DFT results

Ag<sub>2</sub>CdGeS<sub>2</sub>Se<sub>2</sub> in Fmm2, no. 42 / PET-OMat-S (machine-learned potential) / mean atomic volume 25.4 Å3/atom
HfScZn<sub>2</sub> in P4/mmm, no. 123 / r2SCAN / mean atomic volume 18.0 Å3/atom
melilite-type Ba<sub>2</sub>MgO<sub>7</sub>Si<sub>2</sub> / PBEsol / mean atomic volume 15.1 Å3/atom
InGa3P3As in R3m / PBEsol / mean atomic volume 22.0 Å3/atom
CInSc<sub>2</sub>Y in P4/mmm, no. 123 / optB86b-vdW / mean atomic volume 20.1 Å3/atom
GeIn<sub>8</sub>O<sub>4</sub>Si<sub>3</sub> in C2, no. 5 / SevenNet-l3i5 (machine-learned potential) / mean atomic volume 22.8 Å3/atom
Ca2GeP2 in Cmc21 / PBEsol / mean atomic volume 21.8 Å3/atom
RhBiS in P213 / MACE-MPA-0+D3(BJ) (machine-learned potential) / mean atomic volume 19.4 Å3/atom
GaNiZr<sub>4</sub> in P4/mcc, no. 124 / r2SCAN / mean atomic volume 19.4 Å3/atom
Ta2Cr2MoFe in C2/m / PBEsol / mean atomic volume 14.0 Å3/atom
Co<sub>3</sub>P<sub>2</sub>Rh<sub>2</sub>Sr in Cm, no. 8 / HSE06 / mean atomic volume 14.3 Å3/atom
AlIn<sub>5</sub>P<sub>4</sub>Sb<sub>2</sub> in Cm, no. 8 / r2SCAN / mean atomic volume 27.8 Å3/atom
Ba<sub>3</sub>Ca<sub>4</sub>PbTe<sub>8</sub> in I4/mmm, no. 139 / PET-OMat-S (machine-learned potential) / mean atomic volume 38.0 Å3/atom
Ag8Ga2Sb in C2/m / LDA / mean atomic volume 16.6 Å3/atom
CaSSe<sub>3</sub>Sr in Aem2, no. 39 / SevenNet-l3i5 (machine-learned potential) / mean atomic volume 25.4 Å3/atom
tetragonal C<sub>2</sub>Gd / PBEsol / mean atomic volume 14.0 Å3/atom
GeSc<sub>2</sub>Zn<sub>3</sub> in Fmmm, no. 69 / vdW-DF3-opt2 / mean atomic volume 16.8 Å3/atom
Y2Te3 in Fddd / HSE06 / mean atomic volume 35.2 Å3/atom
Al<sub>2</sub>Co<sub>10</sub>Mo<sub>2</sub>NbTa in Imm2, no. 44 / r2SCAN / mean atomic volume 11.9 Å3/atom
V2PdAu5 in I4/mmm / r2SCAN / mean atomic volume 16.7 Å3/atom
Ag<sub>4</sub>Al<sub>4</sub>Cd<sub>3</sub>InSc<sub>4</sub> in Immm, no. 71 / r2SCAN / mean atomic volume 19.2 Å3/atom
In<sub>4</sub>LaScY<sub>2</sub> in R-3m, no. 166 / r2SCAN / mean atomic volume 26.7 Å3/atom
CuGaTe<sub>2</sub> in P3m1, no. 156 / PET-OMat-S (machine-learned potential) / mean atomic volume 28.4 Å3/atom
O<sub>2</sub>Si in R32, no. 155 / revTPSS / mean atomic volume 16.3 Å3/atom; vs experimental value: O2Si (P3221): volume = 12.55 Å³/atom (diffraction)
LuPo<sub>2</sub>Rb in R-3m, no. 166 / PBEsol (remark: doubtful: it relaxed to a cell whose proportions differ from the given one's by over 8%) / mean atomic volume 37.5 Å3/atom
Mn3Fe6Co2Ni4 in P-1 / PET-OMat-S (machine-learned potential) / mean atomic volume 10.8 Å3/atom
Ru3Co2RhAl6 in Cmmm / HSE06 / mean atomic volume 12.6 Å3/atom
C<sub>3</sub>Nb<sub>2</sub>Ru<sub>2</sub> in P-1, no. 2 / r2SCAN / mean atomic volume 11.9 Å3/atom
B1 LaN / MS-B86bl / mean atomic volume 18.6 Å3/atom; vs experimental value: volume = 18.50 Å³/atom (diffraction)
As<sub>3</sub>Ga<sub>5</sub>Se<sub>3</sub> in Pmm2, no. 25 / PET-OMAD-S (machine-learned potential) / mean atomic volume 23.7 Å3/atom
GaHf<sub>4</sub>Zn in P4/mcc, no. 124 / r2SCAN / mean atomic volume 19.5 Å3/atom
BeHg<sub>2</sub>PbS<sub>4</sub> in P-42m, no. 111 / MACE-MPA-0 (machine-learned potential) / mean atomic volume 24.8 Å3/atom